{"formula": "Sr₃AlP₃", "sg": "Cmce", "xc": "r2SCAN+rVV10", "mean atomic volume [Å³/atom]": 26}
{"formula": "Ni₂PdSi", "sg": "P4/mmm", "xc": "r²SCAN", "mean atomic volume [Å³/atom]": 12}
{"formula": "Y₂AlSi₂", "sg": "Immm", "xc": "r²SCAN", "mean atomic volume [Å³/atom]": 20, "experiment": "volume = 20.17 Å³/atom (diffraction)"}
{"formula": "Lu₂TiO₅", "sg": "Cmcm", "xc": "HSE06+D3", "mean atomic volume [Å³/atom]": 14}
{"formula": "Sc₂Mg₂Co", "sg": "I4/mmm", "xc": "r2SCAN+rVV10", "mean atomic volume [Å³/atom]": 20}
{"formula": "Mn₂AlB₂ MAB phase", "xc": "GGA-PBEsol", "mean atomic volume [Å³/atom]": 9, "experiment": "volume = 9.35 Å³/atom (diffraction)"}
{"formula": "NiRu₃Al₄", "sg": "Im-3m", "xc": "r²SCAN", "mean atomic volume [Å³/atom]": 13}
{"formula": "BeCdSi₂P₄", "sg": "I-4", "xc": "r²SCAN", "mean atomic volume [Å³/atom]": 19}
{"formula": "LuAl(BO₃)₂", "sg": "R-3", "xc": "HSE", "mean atomic volume [Å³/atom]": 10}
{"formula": "CrNiAs₂", "sg": "P-3m1", "xc": "r²SCAN", "mean atomic volume [Å³/atom]": 15}
{"formula": "Dy₅AuTl₄", "sg": "P4/mmm", "xc": "GGA-PBEsol", "mean atomic volume [Å³/atom]": 25}
{"formula": "Ho2CdTe4", "sg": "Fd-3m", "xc": "r²SCAN", "mean atomic volume [Å³/atom]": 35}
{"formula": "Gd3As2Te", "sg": "C2/m", "xc": "r²SCAN", "mean atomic volume [Å³/atom]": 27}
{"formula": "K₂Au₃", "sg": "Immm", "xc": "r²SCAN", "mean atomic volume [Å³/atom]": 27, "experiment": "volume = 27.04 Å³/atom (diffraction)"}
{"formula": "Zn4TeSe2S", "sg": "I-42m", "xc": "HSE", "mean atomic volume [Å³/atom]": 24}
{"formula": "Al3Ge", "sg": "Pm-3m", "xc": "r²SCAN", "mean atomic volume [Å³/atom]": 17}
{"formula": "BaAu2Sn2", "sg": "P4/nmm", "xc": "r²SCAN", "mean atomic volume [Å³/atom]": 26, "experiment": "volume = 25.76 Å³/atom (273 K, diffraction)"}
{"formula": "Cu₂Ga₂Te₃S", "sg": "C2", "xc": "HSEsol", "mean atomic volume [Å³/atom]": 24}
{"formula": "Cu₂CdSiSe₄", "sg": "Pc", "xc": "r2SCAN+rVV10", "mean atomic volume [Å³/atom]": 22}
{"formula": "Y₂C₂Te", "sg": "C2/c", "xc": "r²SCAN", "mean atomic volume [Å³/atom]": 20}
{"formula": "Sb₂OSe₂", "sg": "P4/nmm", "xc": "rev-vdW-DF2", "mean atomic volume [Å³/atom]": 22}
{"formula": "Ca₃Se₂S", "sg": "Cc", "xc": "r2SCAN+rVV10", "mean atomic volume [Å³/atom]": 33}
{"formula": "LiPbP₃O₉", "sg": "P-1", "xc": "r2SCANh", "mean atomic volume [Å³/atom]": 13, "experiment": "volume = 12.63 Å³/atom (diffraction)"}
{"formula": "Mg₄W₂O₉", "sg": "C2/c", "xc": "r2SCAN+U", "mean atomic volume [Å³/atom]": 11}
{"formula": "ZrNbNi₆", "sg": "P-6m2", "xc": "r²SCAN", "mean atomic volume [Å³/atom]": 12}
{"formula": "Pd8GaGe2", "sg": "Immm", "xc": "r²SCAN", "mean atomic volume [Å³/atom]": 15}
{"formula": "LiCdPO₄", "sg": "Pna2₁", "xc": "r²SCAN", "mean atomic volume [Å³/atom]": 12, "experiment": "volume = 11.54 Å³/atom (diffraction)"}
{"formula": "PrCr₂Si₂C", "sg": "P4/mmm", "xc": "r²SCAN", "mean atomic volume [Å³/atom]": 15}
{"formula": "TaRu₃", "sg": "Pm-3m", "xc": "r²SCAN", "mean atomic volume [Å³/atom]": 15}
{"formula": "Tl3VS4", "sg": "I-43m", "xc": "r²SCAN", "mean atomic volume [Å³/atom]": 27, "experiment": "volume = 26.41 Å³/atom (diffraction)"}
{"formula": "ordered CdSe₀.₈S₀.₂", "sg": "P3m1", "xc": "r²SCAN", "mean atomic volume [Å³/atom]": 28}
{"formula": "BiMoO₄", "sg": "Pna2₁", "xc": "r²SCAN", "mean atomic volume [Å³/atom]": 13}